## Sn₁₆ZnCd₇Be₈P₃₂ (P4̄)
r2SCANh results
volume: 22.2 Å³ per atom

## Pb-Sn compound PbSn₃ (P4̄m2)
r2SCAN+rVV10 results
volume: 36.4 Å³ per atom

## praseodymium tantalum oxide (PrTa₃O₉) (P2₁/m)
r²SCAN results
volume: 13.0 Å³ per atom
expt.: volume 12.88 Å³/atom (diffraction)

## calcium copper oxide (CaCu₂O₃) (Pmmn)
r2SCAN+rVV10 results
volume: 11.9 Å³ per atom

## beta-GaTe
HSE06+D3 results
volume: 28.8 Å³ per atom
expt.: GaTe (C2/m): volume 29.94 Å³/atom (diffraction)

## Zn₄TeSe₂S (I4̄)
HSE06+D3 results
volume: 22.6 Å³ per atom

## HgCu₂GeTe₂Se₂ (C2)
r2SCAN+rVV10 results
volume: 25.4 Å³ per atom

## Ni-Au-Al compound Ni₄AuAl₃ (P4/mmm)
r²SCAN results
volume: 12.3 Å³ per atom